{"compound": "SrAuP", "space_group": "#187", "method": "DFT-LDA", "computed energy band gap [eV]": 0.00}
{"compound": "1T-manganese(IV) oxide", "space_group": "#164", "method": "LDA (VWN)", "computed energy band gap [eV]": 0.38, "experiment": "MnO2 (pyrolusite, P42/mnm): band gap = 0.25 eV"}
{"compound": "Ba₂TiPdO₆", "space_group": "#225", "method": "HSE06 hybrid DFT", "computed energy band gap [eV]": 1.98}
{"compound": "YGaN₂", "space_group": "#156", "system": "lattice parameters set to YAlN₂ values", "method": "PBE0", "computed energy band gap [eV]": 2.87}
{"compound": "ScIn₂AuO₆", "space_group": "#2", "method": "SOGGA11", "computed energy band gap [eV]": 1.79}
{"compound": "Ag₂CoAl₃", "space_group": "#123", "method": "HSE06 hybrid DFT", "computed energy band gap [eV]": 0.00}
{"compound": "Al₂PSb", "space_group": "#156", "system": "biaxially strained by +3% in the (0001) plane, cell otherwise fixed", "method": "HSE06 hybrid DFT", "computed energy band gap [eV]": 0.72}
{"compound": "TiNbMoGa", "space_group": "#99", "method": "GGA-PBEsol", "computed energy band gap [eV]": 0.00}
{"compound": "In₂Ga₂PSbAs₂", "space_group": "#6", "method": "B3LYP+SOC", "computed energy band gap [eV]": 0.48}
{"compound": "Cr₃Co₄Zn", "space_group": "#166", "method": "BEEF-vdW", "computed energy band gap [eV]": 0.00}
{"compound": "ZrIrSb", "space_group": "F-43m", "method": "WC", "computed energy band gap [eV]": 1.42, "experiment": "optical gap = 1.9 eV (diffuse reflectance)"}
{"compound": "Sr₂HfS₄", "space_group": "#55", "method": "HSE06 hybrid DFT", "computed energy band gap [eV]": 2.43}